Simulation summary

Formula & Symmetry & Case & experiment & Method & Remark & Result \\
\hline
trigonal Bi$_{2}$Te & No. 164 & lattice fixed to that of Bi$_{2}$Se & - & vdW-DF-cx & - & density of states within about 0.4 eV of the Fermi level 0.455 states/eV per atom \\
trigonal Ga$_{3}$NAsSb & No. 156 & - & - & DFT (LDA) & - & density of states within about 0.4 eV of the Fermi level 0.135 states/eV per atom \\
orthorhombic HfV$_{3}$O$_{8}$ & No. 21 & - & - & LAK & - & density of states within about 0.4 eV of the Fermi level 0.493 states/eV per atom; spin polarisation near the Fermi level 99.97 %; largest spin moment on one atom 1.183 μB \\
orthorhombic Sr$_{3}$NbRu$_{2}$O$_{9}$ & No. 65 & +1% biaxial strain parallel to (001) & - & DFT-PBE & - & density of states within about 0.4 eV of the Fermi level 0.370 states/eV per atom; spin polarisation near the Fermi level -33.28 %; largest spin moment on one atom 0.980 μB; energy relative to the unstrained cell 2.634 meV/atom; mean in-plane stress, positive in tension 3.395 GPa \\
T2-Ta$_{5}$B$_{2}$Si & - & - & - & DFT-PBEsol & - & density of states within about 0.4 eV of the Fermi level 0.350 states/eV per atom \\
trigonal NbW$_{2}$MoS$_{8}$ & No. 156 & +1.6% biaxial strain parallel to (0001) & - & r2SCAN+rVV10 & doubtful & density of states within about 0.4 eV of the Fermi level 0.183 states/eV per atom \\
monoclinic Pt$_{5}$AgCu$_{3}$Al$_{3}$ & No. 10 & -3% (100) biaxial strain, out-of-plane dimension fixed & - & RPBE & - & density of states within about 0.4 eV of the Fermi level 0.205 states/eV per atom \\
monoclinic PdPt$_{3}$Ni$_{4}$Si$_{8}$ & No. 6 & - & - & DFT-PBEsol & - & density of states within about 0.4 eV of the Fermi level 0.283 states/eV per atom \\
W2Ta2S3Se5 & P3m1 & on the lattice of W2Ti2S3Se5 & - & vdW-DF-cx & - & density of states within about 0.4 eV of the Fermi level 0.346 states/eV per atom \\
orthorhombic WMo$_{2}$N$_{3}$ & No. 36 & P = 10 GPa & - & optB88-vdW & - & density of states within about 0.4 eV of the Fermi level 0.458 states/eV per atom \\
orthorhombic NbVO$_{4}$ & No. 31 & - & - & DFT-PBEsol & - & density of states within about 0.4 eV of the Fermi level 0.445 states/eV per atom; spin polarisation near the Fermi level 65.04 %; largest spin moment on one atom 1.599 μB \\
MnFeNi2 & P4/mmm & - & - & RPBE & - & density of states within about 0.4 eV of the Fermi level 0.961 states/eV per atom; largest spin moment on one atom 3.189 μB \\
Ti2GeSi3 & C222 & +5.4% shear strain between [010] and [001] & - & LDA (VWN) & - & density of states within about 0.4 eV of the Fermi level 0.375 states/eV per atom \\
trigonal TaSi$_{2}$CGe$_{2}$ & No. 156 & - & - & DFT-PBEsol & - & density of states within about 0.4 eV of the Fermi level 0.392 states/eV per atom \\
monoclinic Mg$_{3}$CdNi$_{4}$O$_{8}$ & No. 6 & lattice fixed to that of Mg$_{3}$CdZn$_{4}$O$_{8}$ & - & DFT-PBE & - & density of states within about 0.4 eV of the Fermi level 0.474 states/eV per atom; spin polarisation near the Fermi level -89.39 %; largest spin moment on one atom 1.504 μB \\
trigonal TiTa$_{2}$Nb$_{5}$C$_{4}$ & No. 156 & - & - & DFT-r2SCAN & - & density of states within about 0.4 eV of the Fermi level 0.434 states/eV per atom \\
orthorhombic Ca$_{2}$In & No. 62 & -2% biaxial strain parallel to (001) & - & PBE+D3(BJ) & - & density of states within about 0.4 eV of the Fermi level 0.774 states/eV per atom \\
YBCO (YBa2Cu3O7) & - & +2.25% shear strain between [010] and [100] & - & DFT-r2SCAN & - & density of states within about 0.4 eV of the Fermi level 0.246 states/eV per atom; energy relative to the unstrained cell 2.009 meV/atom; shear stress 2.165 GPa \\
monoclinic Nb$_{2}$W$_{2}$SSe$_{7}$ & No. 6 & - & - & PBE+D3(BJ) & - & density of states within about 0.4 eV of the Fermi level 0.445 states/eV per atom \\
cubic nickel chromite & No. 227 & - & NiCr2O4 (Fddd): ordered moment = 1.83 μB (for Ni, 2 K, neutron powder diffraction) & DFT-r2SCAN & - & density of states within about 0.4 eV of the Fermi level 0.467 states/eV per atom; spin polarisation near the Fermi level 100 %; largest spin moment on one atom 2.813 μB \\
hexagonal CrNb$_{3}$S$_{6}$ & No. 182 & +0.5% biaxial strain parallel to (10$\bar{1}$0) & - & DFT-PBEsol & doubtful & density of states within about 0.4 eV of the Fermi level 0.264 states/eV per atom; energy relative to the unstrained cell 0.523 meV/atom \\
orthorhombic W$_{3}$VS$_{8}$ & No. 44 & under uniaxial strain of +0.5% in the [100] direction & - & DFT (LDA) & - & density of states within about 0.4 eV of the Fermi level 0.231 states/eV per atom; energy relative to the unstrained cell 0.315 meV/atom; uniaxial stress, positive in tension 1.206 GPa \\
tetragonal TiNb$_{2}$MoCo$_{8}$ & No. 115 & +2% (100) biaxial strain, out-of-plane dimension fixed & - & DFT-PBE & - & density of states within about 0.4 eV of the Fermi level 1.613 states/eV per atom; spin polarisation near the Fermi level -17.69 %; largest spin moment on one atom 0.802 μB; mean in-plane stress, positive in tension 8.674 GPa \\
hexagonal silver arsenide & No. 185 & - & - & DFT (LDA) & - & density of states within about 0.4 eV of the Fermi level 0.252 states/eV per atom \\